Task: estimate the DFT (r2SCAN) result for BaMgAgGa (space group R3m) (+1.2% uniaxial strain along [0001]) (remark: doubtful).
Answer: energy relative to the unstrained cell 0.636 meV/atom

Task: estimate the r²SCAN+D3(BJ) result for S$_{8}$Sn$_{3}$Ta (space group No. 164) (under biaxial strain of -1% in the (0001) plane).
Answer: density of states within about 0.4 eV of the Fermi level 0.162 states/eV per atom, energy relative to the unstrained cell 2.527 meV/atom and mean in-plane stress, positive in tension -1.840 GPa

Task: estimate the TASK result for FIO$_{2}$ (space group No. 9) (remark: doubtful).
Answer: hole mass (harmonic mean over directions) 2.450 m_e

Q: What does hybrid DFT (HSE06) give for LaAu2Li2 (space group I4/mmm)?
A: The bulk modulus is 49 GPa.

Q: What does DFT (PBEsol) give for La$_{5}$Sb$_{8}$Y$_{3}$ (space group No. 166)?
A: The energy of formation is -1.2 eV per atom.

Q: What does PET-MAD-S 1.6 (machine-learned potential) give for Ga$_{4}$NPSb$_{2}$ (space group No. 160) (remark: without LO-TO splitting)?
A: The top optical phonon is 594 cm⁻¹.

Q: What does BLYP give for BrCdCl$_{2}$K (space group No. 123)?
A: The lowest optical phonon at the zone centre (negative if imaginary) is -61.13 cm⁻¹.

Task: estimate the DFT (r2SCAN) result for AlCuPt$_{2}$W$_{2}$ (space group No. 11) (under biaxial strain of -1% in the (001) plane).
Answer: volume 15 Å³ per atom

Task: estimate the DFT (r2SCAN) result for SnWO5 (space group C2) (+3% uniaxial strain along [010], other dimensions held).
Answer: mean distance to the nearest neighbour 1.909 Å, shortest distance from W to its first shell of neighbours 1.776 Å and longest distance from W to its first shell of neighbours 2.122 Å

Task: estimate the PET-OMat-S (machine-learned potential) result for NbRu5C4 (space group P4/mmm).
Answer: lowest optical phonon at the zone centre (negative if imaginary) -217.3 cm⁻¹

Q: What does GW (G₀W₀@PBEsol) give for Br$_{6}$In$_{2}$KSc (space group No. 146) (under 3 GPa pressure)?
A: The calculated smallest direct gap is 4.307 eV.

Q: What does DFT (PBEsol) give for Mg2CuAlSe4 (space group I-42m)?
A: The hole mass (harmonic mean over directions) is 0.600 m_e, the shear modulus (Hill average) is 19.58 GPa, the Young's modulus (Hill average) is 52.83 GPa, the elastic constant C11 is 73.06 GPa and the elastic constant C12 is 50.42 GPa.

Q: What does DFT (r2SCAN) give for Cs3NaO8 (space group C2/m)?
A: The elastic Debye temperature is 156.6 K.

Q: What does r²SCAN+rVV10 give for MnNiV2O7 (space group C2) (-1.5% uniaxial strain along [001]) (remark: not the ground state)?
A: The largest spin moment on one atom is 4.149 μB.

Q: What does DFT (r2SCAN) give for BaO$_{2}$Zn (space group No. 152) (+1% strain applied along the [0001] axis)?
A: The hole mass (harmonic mean over directions) is 1.985 m_e, the energy relative to the unstrained cell is 0.421 meV/atom and the uniaxial stress, positive in tension is 0.885 GPa.

Q: What does BEEF-vdW give for Pt2PdNi4 (space group R3m) (no spin) (remark: doubtful: it includes the strain energy of another functional's geometry)?
A: The energy relative to the ferromagnetic start is 74.12 meV per Ni atom.

Q: What does hybrid DFT (HSE06) give for Y2ScAlN4 (space group C2/m)?
A: The calculated band gap is 1.3 eV.

Task: estimate the DFT (PBEsol) result for Al$_{3}$As$_{2}$BP$_{2}$ (space group No. 35).
Answer: calculated band gap 0.6 eV

Q: What does DFT (PBEsol) give for Be2Cd3SSe4 (space group I-4m2) (+3% biaxial strain in the (001) plane)?
A: The mean electron mass is 0.12 electron masses.

Q: What does r²SCAN+rVV10 give for MoPt2S6 (space group C2/m)?
A: The volume is 19 Å³ per atom.

Task: estimate the GFN1-xTB (tight binding) result for OTi$_{6}$ (space group No. 163) (under biaxial strain of +1.2% in the (10-10) plane).
Answer: volume 16 Å³ per atom
In the lab, unstrained OTi6 (P-31c) shows a volume of 15.49 Å³/atom (diffraction).

Q: What does rev-vdW-DF2 give for PbS$_{2}$Sn (space group No. 2)?
A: The calculated smallest direct gap is 0.906 eV.

Q: What does hybrid DFT (HSE06) give for CsCl-type InSe (remark: doubtful: it includes the strain energy of another functional's geometry)?
A: The energy of formation is -0.2 eV per atom.
Measurements on InSe (phase not stated) find a formation enthalpy of -28.2 kcal/mol (298 K, combustion calorimetry).

Task: estimate the MACE-MPA-0+D3(BJ) (machine-learned potential) result for ordered Zr$_{0.5}$Ti$_{0.5}$S$_{2}$ (space group No. 10) (under biaxial strain of -1.5% in the (100) plane).
Answer: energy relative to the unstrained cell 5.177 meV/atom and mean in-plane stress, positive in tension -2.729 GPa